According to revPBE, Mg2PdZn (P4/mmm) (+1% uniaxial strain along [001]) (remark: doubtful) has an average Fermi velocity of 9.536 10⁵ m/s.
According to r²SCAN, HfZrN (Pm) (+0.75% biaxial strain in the (001) plane) has an a-axis lattice constant of 5.514 Å, a lattice parameter b of 3.285 Å, a unit-cell parameter c of 10.47 Å, a calculated density of 9.936 g/cc, a mean NN distance of 2.248 Å and a shortest Hf–neighbor distance in the first coordination shell of 2.229 Å.
According to optB88-vdW, Ni has a DOS near E_F (about ±0.2 eV) of 1.697 states/eV per atom, an average Fermi velocity of 2.785 10⁵ m/s, a spin polarization P close to the Fermi level of -79.60 % and a largest on-site spin moment of 0.613 Bohr magnetons. When it is measured, the ordered moment is 0.62 μB (for Ni, neutron scattering).
According to PET-OMat-S (machine-learned potential), AlAs4Ga3 (Amm2, #38) (pressurized to 2 GPa) has a lowest ω_opt(Γ) (< 0 if imaginary) of 52.81 1/cm.
At the PET-OMat-S (machine-learned potential) level, HfNi2Si3Ti2 (Pm, #6) shows an atomic volume of 14.7 A^3/atom.
According to LDA, NaCl-type OSr (remark: without LO-TO splitting) has a highest-frequency Γ mode without LO–TO splitting of 218 1/cm. Experiment gives it a highest zone-centre phonon of 224.2 cm⁻¹ (TO mode).
At the PBE level, LiBaBi (P-62m) (+2% uniaxial strain along [0001]) shows a strain energy of 1.686 meV per atom and a uniaxial normal stress (compression negative) of 0.842 GPa.
At the PBE level, HgPbS2 (P3m1, #156) shows an electron band mass of 0.18 m₀.
According to PBEsol, N3Sc2Y (P-3m1, #164) (uniaxially strained by -2% along [0001]) has a strain energy of 5.482 meV per atom and a uniaxial normal stress (compression negative) of -7.189 GPa.
According to PBE+rVV10L, Si2TiZr (Pmn2_1, #31) has a DOS near E_F (about ±0.2 eV) of 0.292 states/eV per atom.
According to PBE+D3(BJ), Bi2CaMg2 (P-3m1, #164) (biaxial ε_∥ = -0.5%, (0001) plane) has an electron band mass of 0.05 m₀.
At the PET-OMAD-S (machine-learned potential) level, Cd3STe5Zn3 (Cm, #8) ((001) plane strained biaxially by -1.5%, remaining dimensions unchanged) shows a strain energy of 4.598 meV per atom and a ⟨σ_∥⟩ (tension positive) of -1.729 GPa.
According to PBEsol, TaMoCo3Ni3 (Pm) (-1.5% biaxial strain in the (001) plane) has a DOS near E_F (about ±0.2 eV) of 0.627 states/eV per atom, a strain energy of 8.688 meV per atom and a ⟨σ_∥⟩ (tension positive) of -8.380 GPa.
According to HSE06@PBE, Bi2O2Te (R3m) (at 2 GPa) has a calculated E_gap of 0.58 eV.
At the MACE-MPA-0 (machine-learned potential) level, Ge3Pt8Si (P-6m2, #187) shows a lowest ω_opt(Γ) (< 0 if imaginary) of -112.5 1/cm.
According to PBEsol0, AlBi2FeO6 (R3, #146) (remark: not the ground state) has a calculated E_gap of 3.95 eV.
According to PBEsol, Co2Ge2Sm (I4/mmm, #139) (biaxial ε_∥ = -0.8%, (001) plane) has an a-axis lattice constant of 3.902 Å, a unit-cell parameter c of 10.34 Å, a calculated density of 8.720 g/cc, a mean NN distance of 2.459 Å, a shortest Co–neighbor distance in the first coordination shell of 2.304 Å and a first-shell Co bond distance (max.) of 2.304 Å. In experiments on unstrained Co2Ge2Sm (I4/mmm), a = 4.01, c = 10.12 Å (powder X-ray diffraction).
According to rSCAN, GeHfO4 (Cmmm, #65) has a harmonic mean of the directional hole effective masses of 1.639 m₀.
According to PBE0, Sc3AlN4 (R-3m) has a calculated E_gap of 1.92 eV.
At the PW91 level, PbS5Sn4 (I4/mmm, #139) (remark: doubtful: it includes the strain energy of another functional's geometry) shows a ΔE_f of -0.44 eV atom⁻¹.
According to Tersoff (force field), GeSi5 (Imm2, #44) (sheared by +1.2% between the [100] and [001] axes) has a strain energy of 0.636 meV per atom and a tangential stress of 0.821 GPa.
According to LAK, Br3Cl3Rb2Te (R3m, #160) has a harmonic mean of the directional hole effective masses of 1.562 m₀.
According to optB88-vdW, h-BN (biaxial ε_∥ = +1%, (0001) plane) has an electron band mass of 0.52 m₀.
At the HSE06@PBE level, Ru2GeSi (P21) (+1.6% uniaxial strain along [001], other dimensions held) (remark: doubtful: the gap is so narrow that the bands may be crossed or inverted) shows a calculated E_gap of 0.14 eV. Experiment gives unstrained RuSi0.5Ge0.5 (alloy, P213) a band gap of 0.2 eV (electrical transport).